First-principles data

[MACE-MPA-0+D3(BJ) (machine-learned potential)] La3ReO8 [Cmcm]: lowest ω_opt(Γ) (< 0 if imaginary) = -81.66 cm^-1
[r2SCAN] InGaO3 [R-3], +1% biaxial strain in the (0001) plane, other dimensions held: m_h* (harmonic average over directions) = 1.920 m₀, energy relative to the unstrained structure = 3.194 meV per atom, average in-plane stress (tensile positive) = 4.846 GPa
[PET-OMAD-S (machine-learned potential)] Na2PdC2 [P-3m1]: modulus of rigidity (Hill average) = 21.86 GPa, Hill-averaged Young's modulus = 57.07 GPa, c11 = 48.20 GPa, c12 = 21.73 GPa, c13 = 16.64 GPa, c33 = 365.4 GPa
[PBEsol] CoNiAl2 [Cmmm]: a-axis lattice constant = 5.701 Å, lattice parameter b = 11.48 Å, lattice parameter c = 2.813 Å, density ρ = 6.191 g/cm³, nearest-neighbor distance averaged over all atoms = 2.458 Å, smallest first-neighbour distance of aluminum = 2.452 Å
[r2SCAN] ordered Y₃Sc₀.₅In₀.₅N₄ [C2/m, #12], +4.5% uniaxial strain parallel to [100]: a-axis lattice constant = 23.24 Å, lattice parameter b = 3.387 Å, lattice parameter c = 5.894 Å, density ρ = 5.796 g/cm³, nearest-neighbor distance averaged over all atoms = 2.406 Å, smallest first-neighbour distance of yttrium = 2.402 Å
[PBE+U] TmFe₂In [Fm3̄m, #225]: V/N = 17.4 A^3/atom
[PBEsol] Sn₂GaTaO₆ [P4/mmm, #123] (remark: doubtful): average electron effective mass = 0.41 m₀
[PET-OMat-S (machine-learned potential)] α-GeTe, ε_biax = -0.75% in the (0001) plane: lowest ω_opt(Γ) (< 0 if imaginary) = 105.3 cm^-1
[PET-OMAD-S+D3(BJ) (machine-learned potential)] β-GaS, -1.5% uniaxial strain parallel to [11̄00]: energy relative to the unstrained structure = 1.419 meV per atom, uniaxial tensile stress (negative in compression) = -1.502 GPa
[PBEsol] BiFeO3 [R3m]: electronic density of states near the Fermi level (within about 0.2 eV) = 0.564 states/eV per atom, spin polarisation near the Fermi level = -58.68 %, largest local magnetic moment (spin contribution) = 2.684 μ_B [lab value: BiFeO3 (R3c): ordered moment = 3.9 μB (for Fe, give or take 0.2, including the spin that spreads onto neighbouring oxygen, at 5 K, by inelastic neutron scattering, on a single crystal)]
[LDA] WSiO₄ [Pnna, #52]: electronic density of states near the Fermi level (within about 0.4 eV) = 0.307 states/eV per atom
[PET-MAD-S 1.6+D3(BJ) (machine-learned potential)] GaAl₂N₃ [P3̄m1, #164]: V/N = 10.1 A^3/atom
[r2SCAN] InTe [Fm3̄m, #225], at 0.5 gigapascals (remark: without LO-TO splitting): highest optical phonon frequency at Γ = 85 cm^-1
[HSE06@PBE] GaInBN₃ [Cmcm, #63]: calculated min. direct gap = 1.826 eV
[PET-OMat-S (machine-learned potential)] Y₄Sc₂InBN₈ [Pm, #6] (remark: without LO-TO splitting): highest optical phonon frequency at Γ = 1652 cm^-1
[PBE] zircon-type BNbO₄ (remark: doubtful: it includes the strain energy of another functional's geometry): E_f = -2.56 eV per atom
[PBE+D3(BJ)] ordered Hf₀.₈Zr₀.₂Se₁.₈Te₀.₂ [P3m1, #156]: E_f = -1.29 eV per atom
[PBE+D4] In3GaBi4 [Pmm2]: electronic density of states near the Fermi level (within about 0.2 eV) = 0.293 states/eV per atom
[PBE] rock salt ZrN [Fm3̄m, #225], at 6 gigapascals: calculated band gap E_g = 0.00 eV [lab value: ZrN (Fm-3m) at ambient pressure: band gap = 0 eV (a metal, no gap)]
[r2SCAN+D3(BJ)] BeIBr [Ima2, #46]: a-axis lattice constant = 5.758 Å, lattice parameter b = 5.949 Å, lattice parameter c = 10.87 Å, density ρ = 3.849 g/cm³, nearest-neighbor distance averaged over all atoms = 2.266 Å, smallest first-neighbour distance of iodine = 2.415 Å
[r2SCAN] MnCoFe₄O₈ [F4̄3m, #216]: net magnetization = 0.86 μB per atom [lab value: Co0.5Mn0.5Fe2O4 (Fd-3m): saturation moment per atom = 0.53 μB (nanostructure, 4.2 K, VSM to 12 T)]
[PET-OMat-S (machine-learned potential)] Pt₂GaAl₂ [P3m1, #156]: V/N = 16.5 A^3/atom
[PBEsol] TiTaNb₂ [Pmmm, #47], using the TiTaW₂ cell parameters: nearest-neighbor distance averaged over all atoms = 2.740 Å, Nb-site bond length averaged over the 8 nearest neighbours = 2.751 Å
[RPBE] Co [Fm-3m]: V/N = 11.2 A^3/atom [lab value: volume = 11.17 Å³/atom (diffraction)]